DFT results

Q: What does GFN1-xTB (tight binding) give for Mo2Pt2Se7Te (space group P3m1, trigonal) (remark: without LO-TO splitting)?
A: The top zone-centre optical mode is 231 cm^-1.

Task: estimate the GFN1-xTB (tight binding) result for B2PN (space group I-42d, tetragonal) (remark: without LO-TO splitting).
Answer: top zone-centre optical mode 897 cm^-1

Task: estimate the hybrid DFT (HSE06) result for Sc2N (space group P63mc, hexagonal) (remark: without LO-TO splitting).
Answer: top zone-centre optical mode 464 cm^-1

Q: What does DFT (r2SCAN) give for YPt3P (space group P4mm, tetragonal) (-3% biaxial strain parallel to (001)) (remark: without LO-TO splitting)?
A: The top zone-centre optical mode is 449 cm^-1.

Task: estimate the PET-OMat-S (machine-learned potential) result for ThSi2-type YSi2 (uniaxially strained by +3% along [100]) (remark: without LO-TO splitting).
Answer: top zone-centre optical mode 396 cm^-1

Q: What does PET-OMat-S (machine-learned potential) give for Mg2TaIn (space group P4/mmm) (remark: without LO-TO splitting)?
A: The top zone-centre optical mode is 289 cm^-1.

Q: What does DFT-PBEsol give for tetragonal KNbO3 (uniaxially strained by -2% along [001]) (remark: without LO-TO splitting)?
A: The top zone-centre optical mode is 556 cm^-1.
As measured, unstrained KNbO3 (orthorhombic perovskite, Amm2) has a highest zone-centre phonon of 600 cm⁻¹ (ceramic, 300 K, Raman).

Q: What does hybrid DFT (HSE06) give for Na2TlPSe4 (space group I-42m, tetragonal) (pressure: 2 GPa) (remark: without LO-TO splitting)?
A: The top zone-centre optical mode is 444 cm^-1.

Task: estimate the DFT (r2SCAN) result for Sc2HfInC (space group P4/mmm) (+0.5% uniaxial strain along [110]) (remark: without LO-TO splitting).
Answer: top zone-centre optical mode 543 cm^-1

Q: What does PET-MAD-S 1.6 (machine-learned potential) give for In2NP (space group P3m1, trigonal) (remark: without LO-TO splitting)?
A: The top zone-centre optical mode is 550 cm^-1.

Q: What does DFT-PBEsol give for MgCdHgSe3 (space group P3m1, trigonal) (remark: without LO-TO splitting)?
A: The top zone-centre optical mode is 280 cm^-1.

Task: estimate the HSE06+D3(BJ) result for orthorhombic CuGeO3 (uniaxially strained by -0.5% along [010]) (remark: not the ground state; without LO-TO splitting).
Answer: top zone-centre optical mode 901 cm^-1
Experiment gives unstrained CuGeO3 (Pmma) a highest zone-centre phonon of 879 cm⁻¹ (Raman scattering).